DFT results

Within PET-OMat-S (machine-learned potential), cubic BAs [F-43m] is found to have a κ_l,avg (300 K) of 1020 W/mK and a κ_l,avg (300 K, no isotope scattering) of 1149 W/mK. When it is measured, the thermal conductivity is 1260 W/(m K) (zincblende, single crystal, 298 K, isotopically pure 10B, highest of many spots, time-domain thermoreflectance).

Within DFT (PBEsol), Al2AsP [P-4m2] (3 + 3 superlattice) is found to have a κ_l,avg (300 K) of 34.57 W/mK, a phonon thermal conductivity perpendicular to the c-axis at 300 K of 41.44 W/mK, a κ_L,c(300 K) of 20.83 W/mK and a κ_l,avg (300 K, no isotope scattering) of 34.57 W/mK.

tetragonal lead titanate (at 4 GPa) was studied in PET-MAD-S 1.6 (machine-learned potential), where its κ_l,avg (300 K) equals 4.304 W/mK, its phonon thermal conductivity perpendicular to the c-axis at 300 K equals 5.032 W/mK, its κ_L,c(300 K) equals 2.849 W/mK and its κ_l,avg (300 K, no isotope scattering) equals 4.315 W/mK. In the lab, PbTiO3 (P4mm) at ambient pressure shows a thermal conductivity of 5.03 W/(m K) (300 K) and a thermal conductivity of 2 W/(m K) (single crystal).

zinc-blende boron phosphide was studied in PET-MAD-S 1.6 (machine-learned potential), where its κ_l,avg (300 K) equals 463.3 W/mK and its κ_l,avg (300 K, no isotope scattering) equals 511.2 W/mK. As measured, BP (F-43m) has a thermal conductivity of 4.6 W/(cm K) (zincblende).

Within PET-OMat-S+D3(BJ) (machine-learned potential), Al3PAs2 [P3m1] (+1% biaxial strain in the (10-10) plane) is found to have a κ_l,avg (300 K) of 48.88 W/mK, a phonon thermal conductivity perpendicular to the c-axis at 300 K of 54.08 W/mK, a κ_L,c(300 K) of 38.48 W/mK and a κ_l,avg (300 K, no isotope scattering) of 48.88 W/mK.

antifluorite sodium selenide [Fm-3m] (at 3 GPa) was studied in PET-OMat-S (machine-learned potential), where its κ_l,avg (300 K) equals 6.623 W/mK and its κ_l,avg (300 K, no isotope scattering) equals 6.721 W/mK.

NaCl-type strontium sulfide was studied in DFT (PBEsol), where its κ_l,avg (300 K) equals 12.73 W/mK and its κ_l,avg (300 K, no isotope scattering) equals 12.84 W/mK.

Within DFT (PBEsol), galena (PbS) [Fm-3m] is found to have a κ_l,avg (300 K) of 1.986 W/mK and a κ_l,avg (300 K, no isotope scattering) of 1.988 W/mK. As measured, it has a thermal conductivity of 2.3 W/(m K) (galena).

Within PET-OMat-S (machine-learned potential), ScInN2 [P4/mmm] (at 6 GPa) is found to have a κ_l,avg (300 K) of 17.60 W/mK, a phonon thermal conductivity perpendicular to the c-axis at 300 K of 19.24 W/mK, a κ_L,c(300 K) of 14.31 W/mK and a κ_l,avg (300 K, no isotope scattering) of 17.61 W/mK.

LiBSiO4 [I-4] (at 15 GPa) was studied in PET-OMat-S (machine-learned potential), where its κ_l,avg (300 K) equals 37.85 W/mK, its phonon thermal conductivity perpendicular to the c-axis at 300 K equals 37.61 W/mK, its κ_L,c(300 K) equals 38.34 W/mK and its κ_l,avg (300 K, no isotope scattering) equals 38.60 W/mK.

ScGaN2 [R-3m] (at 8 GPa) was studied in PET-OMat-S (machine-learned potential), where its κ_l,avg (300 K) equals 13.20 W/mK, its phonon thermal conductivity perpendicular to the c-axis at 300 K equals 13.85 W/mK, its κ_L,c(300 K) equals 11.90 W/mK and its κ_l,avg (300 K, no isotope scattering) equals 13.29 W/mK.

wurtzite GeC [P63mc] (at 3 GPa) was studied in PET-OMAD-S+D3(BJ) (machine-learned potential), where its κ_l,avg (300 K) equals 277.9 W/mK, its phonon thermal conductivity perpendicular to the c-axis at 300 K equals 285.8 W/mK, its κ_L,c(300 K) equals 262.2 W/mK and its κ_l,avg (300 K, no isotope scattering) equals 963.1 W/mK.

antifluorite lithium sulfide was studied in PET-OMAD-S (machine-learned potential), where its κ_l,avg (300 K) equals 11.71 W/mK and its κ_l,avg (300 K, no isotope scattering) equals 12.16 W/mK.

ScAlN2 [R-3m] was studied in PET-OMAD-S+D3(BJ) (machine-learned potential), where its κ_l,avg (300 K) equals 28.49 W/mK, its phonon thermal conductivity perpendicular to the c-axis at 300 K equals 29.08 W/mK, its κ_L,c(300 K) equals 27.30 W/mK and its κ_l,avg (300 K, no isotope scattering) equals 28.50 W/mK.

Within PET-OMAD-S (machine-learned potential), MgIn2GeN4 [I-4] (remark: doubtful) is found to have a κ_l,avg (300 K) of 37.69 W/mK, a phonon thermal conductivity perpendicular to the c-axis at 300 K of 38.44 W/mK, a κ_L,c(300 K) of 36.18 W/mK and a κ_l,avg (300 K, no isotope scattering) of 38.47 W/mK.

AlGa3P4 [P-43m] was studied in DFT (PBEsol), where its κ_l,avg (300 K) equals 54.83 W/mK and its κ_l,avg (300 K, no isotope scattering) equals 56.85 W/mK.